First-principles data

OFR2 gives Pt₄RhV₃ (Amm2, #38) (at 12 gigapascals) a calculated E_g of 0.00 eV.
DFT (PBEsol) predicts that Au₂InZr₃ (P4/mmm, #123) (uniaxial strain ε = +1% along [001]) has a calculated E_g of 0.00 eV.
DFT (PBEsol) predicts that Bi2GeO5 (Cmc21) has a calculated E_g of 2.26 eV. When Bi2GeO5 (orthorhombic, Cmc21) is measured, the optical gap is 3.35 eV (powder, nanostructure, from absorption edge near 370 nm, nanosheet microflowers, UV-vis diffuse reflectance).
BEEF-vdW gives AlLuSe₄Zn (I4̄, #82) a calculated E_g of 2.33 eV.
HSE06 hybrid DFT gives CrP (I4₁md, #109) (at the lattice parameters of VP) a calculated E_g of 0.00 eV.
HSE06 hybrid DFT gives ordered CdSe₀.₂₅S₀.₂₅Te₀.₅ (Aem2, #39) a calculated E_g of 1.45 eV.
r2SCAN meta-GGA gives Au₂GeO₄Sr (I222, #23) (uniaxial strain ε = -2% along [010]) a calculated E_g of 0.44 eV.
SOGGA11 gives BaO₅Ti₂ (Pnma, #62) (uniaxial strain ε = +1.6% along [010]) a calculated E_g of 2.93 eV. In experiments on BaO5Ti2 (C2), the optical gap is 3.4 eV (roughly, at an unstated temperature, from the optical absorption edge, on a single crystal).